| compound | symmetry | case | theory | remark | result | lab value |
|---|---|---|---|---|---|---|
| S2 Se2 W1 Zr1 | P3m1 | Cl_{S} center (next to 3 Zr), 25% Cl | PBE+D3(BJ) | - | lattice parameter a 3.374 angstrom; cell parameter along the c axis 12.48 angstrom; average distance from the impurity site to the 3 nearest atoms 2.611 angstrom; volume change per atom -0.114 % | - |
| alpha-lithium aluminate | - | (112̄0) slab, 4.2 Å film | PBE0@PBE | - | conduction band minimum below the vacuum level 2.03 eV | - |
| Al2AsP | Pmc21 | (010) surface, 13.6 Å film | HSE06@PBE | - | conduction band minimum below the vacuum level 3.72 eV | - |
| MnSb2F12 | P-1 | - | HSE06 hybrid DFT | - | highest spin magnetic moment among all atomic sites 4.282 μB | - |
| antimony telluride | R3̄m | freestanding sheet, 2 layers | r2SCAN meta-GGA | - | m_h* (harmonic average over directions) 0.399 mₑ | - |
| FeSi-type PtAl | - | (110) slab, 10.3 Å film | GGA-PBEsol | - | WF 4.63 eV | - |
| Mg1 O3 Zn2 | P2₁ | V_{O}⁰ center (next to 4 Zn), 24-atom cell | GGA-PBE | - | computed widest gap in the density of states around E_F 1.608 eV; computed energy of the lowest unoccupied state relative to the highest occupied state 1.608 eV | Mg1 O3 Zn2 (alloy, P63mc): band gap = 3.99 eV (film, optical transmission) |
| NaCl-type gallium nitride | - | - | MACE-MPA-0 (machine-learned potential) | - | V/N 9.7 Å³/atom | GaN (P63mc): volume = 11.52 Å³/atom (diffraction) |
| wurtzite magnesium oxide | P6₃mc | (101̄0) slab, 17.2 Å film | r2SCAN meta-GGA | - | computed smallest valence-to-conduction band gap at the same k-point 3.670 eV | bulk MgO (rock salt, Fm-3m): band gap = 7.83 eV |
| C40 CrSi2 | P6222 | - | LAK | - | computed electronic band gap 0.74 eV | band gap = 0.35 eV (C40 hexagonal, indirect) |
| Mo1 S2 Se2 W1 | - | freestanding sheet, under +2.25% of biaxial strain in its plane | DFT-LDA | - | conduction band minimum below the vacuum level 4.49 eV | - |
| tin dioxide | I4/m | V_{O}⁰ center (site 2 of 2), 36-atom cell | PBE0@PBE | - | computed energy of the lowest unoccupied state relative to the highest occupied state 2.239 eV | - |
| hafnium titanate | P4̄2₁m | (100) slab, 9.5 Å film | HSEsol | - | conduction band minimum below the vacuum level 4.19 eV | - |
| Ga3AlO6 | Cm | - | PBE+D3(BJ) | - | computed widest gap in the density of states around E_F 2.338 eV; computed energy of the lowest unoccupied state relative to the highest occupied state 2.338 eV | Al0.5Ga1.5O3 (alloy, monoclinic beta, C2/m): band gap = 5.15 eV (film, XPS energy loss onset) |
| Bi1 Mg3 | Pm3̄m | Cd_{Bi} center, 25% Cd | GGA-PBEsol | - | lattice parameter a 4.523 angstrom; average distance from the impurity site to the 12 nearest atoms 3.115 angstrom; volume change per atom -2.581 % | - |
| chalcopyrite MgSnAs₂ | I4̄2d | Al_{Sn} center, 1 in 8 | GGA-PBE | - | lattice parameter a 6.111 angstrom; cell parameter along the c axis 12.06 angstrom; average distance from the impurity site to the 4 nearest atoms 2.490 angstrom; volume change per atom -1.485 % | - |
| Cd1 Li6 Tl5 | P3m1 | Sn_{Tl} center (site 5 of 5), 1 in 15 | revTPSS | - | electronic density of states near the Fermi level (within about 0.4 eV) 0.333 states/eV per atom | - |
| NiAl6 | R-3m | (11-20) surface, 7.0 Å film | r2SCAN meta-GGA | - | electronic density of states near the Fermi level (within about 0.2 eV) 0.406 states/eV per atom | - |
| wurtzite indium nitride | - | - | GGA-PBEsol | - | V/N 15.4 Å³/atom | volume = 15.39 Å³/atom (diffraction) |
| Co1 Ni1 O3 | R3̄ | Ni_{Co}⁰ center, 40-atom cell, from the pure elements | DFT-LDA | doubtful: it includes the strain energy of another functional's geometry | energy of formation 0.81 eV | - |
| hcp Co | P63/mmc | (0001) surface, 9.9 Å film | GGA-PBE | - | magnetic moment per atom 1.66 Bohr magnetons per atom | - |
| bcc Fe | Im-3m | Ni substituting for Fe, 12.5% Ni | DFT-LDA | - | electronic density of states near the Fermi level (within about 0.4 eV) 1.062 states/eV per atom; spin polarization P close to the Fermi level -12.38 %; net spin magnetic moment per cell 17.48 μB; highest spin magnetic moment among all atomic sites 2.478 μB | - |
| S5 Se3 Sn3 Ti1 | P3m1 | Oᵢ⁰ center, 36-atom cell | PBE+D3(BJ) | - | greatest distance moved by any host atom 1.223 angstrom | - |
| Cd1 Pb1 Se1 Te1 | R3m | Te_{Se}⁰ center, under -0.5% of biaxial strain in the (0001) plane, 28-atom cell | PBE0@PBE | - | computed widest gap in the density of states around E_F 0.898 eV; computed energy of the lowest unoccupied state relative to the highest occupied state 0.898 eV | - |